We ran hybrid DFT (HSE06) on trigonal ordered Ga0.2Al0.8As (P3m1, trigonal) and found that its calculated band gap is 2.11 eV.

We ran r2SCAN+U on tetragonal Pt2TiO6 (P42/mnm, tetragonal) and found that its shear modulus is 85 GPa and its Young's modulus is 229 GPa.

When rhombohedral RuRh3(0001) (R-3m, rhombohedral) is calculated with DFT (PBEsol), the surface energy is 2.34 J/m².

We ran r2SCAN+rVV10 on tetragonal ordered Cs0.5Na3.5Br(001) (P4/mmm, tetragonal) and found that its surface energy is 0.25 J/m².

We ran DFT (r2SCAN) on tetragonal SrRu2Rh2B4(110) (P-4, tetragonal) and found that its surface energy is 1.77 J/m².

We ran r2SCAN+D4 on tetragonal Pt5AlTe2 (I4/mmm, tetragonal) and found that its net magnetic moment is 0.00 μB per atom.

We ran r2SCAN+rVV10 on the (20-1) surface of CsTl3Sn4S6 (P-1) and found that its surface energy is 0.32 J/m².

We ran r2SCAN+rVV10 on monoclinic Pt2ThSe4 (C2/m, monoclinic) and found that its density is 9.36 g/cm³, its energy above competing phases is 198 meV/atom and its cohesive energy is 5.09 eV/atom.

We ran strained cells' levels (r2SCAN, without spin-orbit coupling) on orthorhombic CsCuO (Cmcm, orthorhombic) (temperature: 300, bands: hse06, carriers: holes, doping: 19) and found that its holes' deformation potential is 2.2 eV.

We ran r2SCAN, from the optical spectrum on tetragonal Sr2LaMgIr (P4/mmm, tetragonal) and found that its plasma energy of the free electrons is 3.28 eV.

When orthorhombic MoRhSi (Pnma, orthorhombic) is calculated with DFT (r2SCAN), the calculated band gap is 0.00 eV.

When fluorite-type copper dialuminide (Fm-3m, cubic) is calculated with r2SCAN+rVV10, the volume is 15.6 Å³ per atom. When CuAl2 (I4/mcm) is measured, the volume is 14.96 Å³/atom (diffraction).